Relaxed structures from a DFT study of interstitial Fe in Bi2Se3 (R-3m)

They can include metastable forms and reference structures, such as a clean host or a free molecule. Learned potentials proposed many of the starting structures, and made any amorphous part.

A periodic cell (Bi20FeSe30, net moment 2 μB), relaxed in DD-RSH-CAM with forces of up to 0.14 eV/Å left:
51
Lattice="-10.3616 3.5894 0 -4.1447 -4.7858 -9.76 -6.217 -5.9823 9.76" pbc="T T T"
Bi -12.396 -2.543 -7.909
Bi -8.296 -2.405 -7.819
Se -12.456 0.071 -6.365
Se -14.46 -3.587 -6.297
Se -10.35 -3.617 -6.285
Se -6.196 -3.562 -6.318
Se -16.608 -4.8 -3.516
Se -12.465 -4.776 -3.5
Se -8.315 -4.809 -3.509
Se -14.523 -1.176 -3.472
Se -10.338 -1.201 -3.494
Se -6.197 -1.239 -3.461
Bi -18.665 -5.98 -1.956
Bi -14.546 -5.953 -1.996
Bi -10.4 -5.965 -1.952
Bi -6.257 -5.987 -2.002
Bi -12.446 -2.362 -2.009
Bi -8.306 -2.43 -1.996
Bi -4.275 -2.449 -1.799
Bi -10.194 1.113 -1.835
Se -8.316 -7.179 -0.068
Se -16.583 -7.205 -0.036
Se -12.468 -7.103 0.003
Se -14.481 -3.573 -0.007
Se -10.37 -3.565 -0.019
Se -6.244 -3.625 0.004
Se -4.144 -0.009 0.035
Se -10.331 3.57 0.008
Se -12.436 -0.03 0.054
Se -8.214 -0.019 0.055
Bi -10.412 -8.408 1.778
Bi -16.568 -4.828 1.773
Bi -8.339 -4.751 1.794
Bi -12.551 -4.677 1.815
Bi -14.397 -1.106 1.835
Bi -2.027 -1.185 1.941
Bi -10.321 -1.223 1.977
Bi -6.158 -1.249 1.991
Se -10.357 -6.015 3.418
Se -6.245 -6.013 3.389
Se -14.531 -5.933 3.386
Se -12.444 -2.36 3.443
Se -8.269 -2.432 3.469
Se -4.073 -2.393 3.487
Fe -8.29 -7.111 4.286
Se -14.496 -3.653 6.315
Se -10.33 -3.605 6.29
Se -6.256 -3.601 6.314
Se -8.262 -7.192 6.698
Bi -12.38 -4.803 7.817
Bi -8.308 -4.639 7.969

A periodic cell (Bi20FeSe30, charge -2), relaxed in DD-RSH-CAM:
51
Lattice="-10.3616 3.5894 0 -4.1447 -4.7858 -9.76 -6.217 -5.9823 9.76" pbc="T T T"
Bi -12.423 -2.458 -7.962
Bi -8.235 -2.44 -7.868
Se -10.37 -3.618 -6.401
Se -14.437 -3.546 -6.365
Se -6.191 -3.526 -6.363
Se -12.348 0.113 -6.285
Se -16.548 -4.828 -3.521
Se -12.408 -4.762 -3.464
Se -8.26 -4.789 -3.477
Se -14.421 -1.154 -3.461
Se -10.335 -1.24 -3.45
Se -6.291 -1.241 -3.388
Bi -6.177 -6.009 -2.05
Bi -18.645 -6.002 -2.017
Bi -10.358 -5.967 -1.962
Bi -14.477 -5.955 -1.919
Bi -12.387 -2.39 -1.908
Bi -8.3 -2.44 -1.894
Bi -10.331 1.197 -1.921
Bi -4.287 -2.471 -1.791
Se -8.171 -7.246 -0.192
Se -16.582 -7.162 -0.073
Se -12.394 -7.145 -0.024
Se -6.252 -3.695 -0.029
Se -14.449 -3.571 0.034
Se -10.398 -3.608 0.033
Se -4.113 -0.005 -0.022
Se -8.304 0.054 0.022
Se -12.501 -0.013 0.063
Bi -16.482 -4.832 1.829
Bi -14.424 -1.144 1.848
Bi -10.122 -8.144 1.892
Bi -8.419 -5.153 1.939
Bi -12.43 -4.779 1.914
Bi -6.229 -1.285 1.923
Bi -2.012 -1.101 1.902
Bi -10.29 -1.251 1.956
Se -14.515 -6.009 3.405
Se -12.448 -2.362 3.415
Se -8.269 -2.421 3.41
Se -4.089 -2.359 3.403
Se -6.314 -6.095 3.504
Fe -8.631 -7.017 4.02
Se -10.73 -5.804 3.996
Se -14.5 -3.725 6.294
Se -6.238 -3.565 6.286
Se -10.362 -3.53 6.343
Se -8.364 -7.184 6.432
Bi -12.408 -4.793 7.858
Bi -8.289 -4.707 7.891
Se -16.546 -2.374 9.679

A periodic cell (Bi20FeSe30, charge -2, net moment 4 μB), relaxed in DD-RSH-CAM with forces of up to 0.12 eV/Å left:
51
Lattice="-10.3616 3.5894 0 -4.1447 -4.7858 -9.76 -6.217 -5.9823 9.76" pbc="T T T"
Bi -12.435 -2.427 -7.864
Bi -8.283 -2.443 -7.867
Se -10.389 -3.651 -6.369
Se -6.202 -3.569 -6.412
Se -14.456 -3.556 -6.331
Se -16.556 -4.83 -3.552
Se -12.428 -4.785 -3.479
Se -14.346 -1.142 -3.516
Se -8.319 -4.743 -3.443
Se -10.252 -1.195 -3.406
Se -6.319 -1.293 -3.339
Bi -6.193 -5.988 -2.075
Bi -18.63 -5.993 -2.007
Bi -14.518 -5.96 -1.961
Bi -10.373 -5.972 -1.958
Bi -12.409 -2.369 -1.963
Bi -4.253 -2.477 -1.809
Bi -8.32 -2.436 -1.803
Bi -10.24 1.18 -1.84
Se -8.131 -7.205 -0.25
Se -16.604 -7.18 -0.074
Se -6.135 -3.703 -0.066
Se -10.314 -10.695 -0.016
Se -12.471 -7.119 0.003
Se -14.448 -3.587 -0.047
Se -12.41 -0.038 0.018
Se -4.127 -0.039 0.005
Se -10.435 -3.628 0.09
Se -8.27 0.061 0.094
Bi -8.323 -5.022 1.707
Bi -16.521 -4.817 1.783
Bi -14.369 -1.146 1.809
Bi -10.301 -8.058 1.877
Bi -12.468 -4.774 1.944
Bi -1.999 -1.134 1.884
Bi -10.288 -1.274 1.968
Bi -6.214 -1.312 1.958
Se -14.595 -6.006 3.385
Se -6.199 -6.019 3.358
Se -18.647 -5.726 3.405
Se -8.278 -2.55 3.401
Se -12.431 -2.373 3.446
Se -4.076 -2.39 3.41
Se -11.015 -6.231 3.936
Fe -8.545 -6.73 4.113
Se -14.463 -3.71 6.315
Se -10.365 -3.614 6.328
Se -6.255 -3.572 6.315
Se -8.227 -7.151 6.545
Bi -12.379 -4.813 7.868
Bi -8.282 -4.704 7.969

A periodic cell (Bi20FeSe30, charge +1, net moment 3 μB), relaxed in DD-RSH-CAM:
51
Lattice="-10.3616 3.5894 0 -4.1447 -4.7858 -9.76 -6.217 -5.9823 9.76" pbc="T T T"
Bi -12.471 -2.427 -7.875
Bi -8.347 -2.311 -7.856
Se -6.113 -3.496 -6.387
Se -12.537 0.082 -6.383
Se -14.484 -3.603 -6.3
Se -10.377 -3.537 -6.321
Fe -4.141 -2.374 -4.892
Se -8.304 -4.776 -3.484
Se -16.611 -4.749 -3.489
Se -12.444 -4.746 -3.481
Se -10.335 -1.23 -3.467
Se -6.106 -1.24 -3.401
Se -14.487 -1.07 -3.414
Bi -18.677 -5.968 -1.973
Bi -10.397 -5.968 -1.969
Bi -14.542 -5.912 -1.97
Bi -6.261 -5.942 -1.964
Bi -12.37 -2.374 -1.926
Bi -8.295 -2.438 -1.905
Bi -10.296 1.152 -1.927
Bi -4.14 -2.36 -1.625
Se -12.479 -7.15 -0.077
Se -8.236 -7.123 -0.081
Se -10.35 -3.566 -0.064
Se -10.376 3.553 -0.065
Se -16.567 -7.181 -0.008
Se -14.51 -3.575 0.041
Se -8.293 0.041 -0.015
Se -4.123 0.074 0.042
Se -6.263 -3.607 0.058
Se -12.381 0.009 0.054
Bi -10.359 -8.37 1.602
Bi -12.491 -4.767 1.902
Bi -8.238 -4.789 1.941
Bi -16.565 -4.702 1.881
Bi -14.463 -1.174 1.946
Bi -10.318 -1.228 1.947
Bi -6.184 -1.173 1.95
Bi -2.014 -1.22 1.922
Se -10.374 -6.071 3.39
Se -14.525 -5.911 3.444
Se -6.195 -5.954 3.462
Se -12.415 -2.394 3.457
Se -8.249 -2.392 3.466
Se -4.117 -2.348 3.457
Se -14.483 -3.603 6.298
Se -6.237 -3.597 6.279
Se -10.376 -3.538 6.278
Se -8.386 -7.234 6.364
Bi -8.34 -4.724 7.814
Bi -12.389 -4.715 7.852
